Simulation summary

## Al4Au2PtPdCa2 (Amm2, no. 38)
HSE12s+SOC results
volume: 19.6 Å³/atom

## SnAl2MgO6 (R3, no. 146)
MACE-MPA-0 (machine-learned potential) results
volume: 10.1 Å³/atom

## Pb4CdS3Te2 (C2/m)
r2SCAN results
volume: 28.2 Å³/atom

## Heusler GaCo2Nb
PBEsol results
volume: 12.7 Å³/atom
expt.: volume = 13.17 Å³/atom (diffraction)

## Sr2NF (Fd-3m)
r2SCAN results
volume: 18.8 Å³/atom

## Zn4Ag (Immm, no. 71)
PBEsol results
volume: 14.6 Å³/atom

## NbTa3O8F4 (Pmm2, no. 25)
HSE06 results
volume: 15.1 Å³/atom

## NbTaO5 (Cm, no. 8)
HSE06 results
volume: 17.8 Å³/atom

## TiZr3N (C2/m, no. 12)
PBEsol results
volume: 17.7 Å³/atom

## Ge2Si7C (Cm)
r2SCAN results
volume: 18.8 Å³/atom

## TaHfSi (P4/mbm, no. 127)
BEEF-vdW results
volume: 17.3 Å³/atom

## Sn2Ge8Se3S3Te4 (Amm2, no. 38)
r2SCAN results
volume: 25.2 Å³/atom

## Ni3Ru5 (P-6m2, no. 187)
SevenNet-0 (machine-learned potential) results
volume: 12.9 Å³/atom

## BaBi2B2O7 (R32)
PBEsol+D3(BJ) results
volume: 14.1 Å³/atom

## Bi2ZnO6 (P-31m, no. 162)
HSE06 results
volume: 12.8 Å³/atom

## Bi2S2Se (Immm, no. 71)
MACE-MPA-0+D3(BJ) (machine-learned potential) results
volume: 29.2 Å³/atom

## Ta5WRu6 (Immm)
PET-OMat-S (machine-learned potential) results
volume: 15.9 Å³/atom

## AlCu2Co2 (R-3m, no. 166)
r2SCAN results
volume: 11.3 Å³/atom

## ZnCu2RuY4 (R-3m, no. 166)
r2SCAN results
volume: 20.9 Å³/atom

## Nb2C (P-3m1, no. 164)
PBEsol results
volume: 13.8 Å³/atom

## Y3Cu4Zn2 (C2/m)
MACE-MPA-0 (machine-learned potential) results
volume: 19.2 Å³/atom

## PtZrSSe3 (Cm, no. 8)
HSE06+D3 results
volume: 23.4 Å³/atom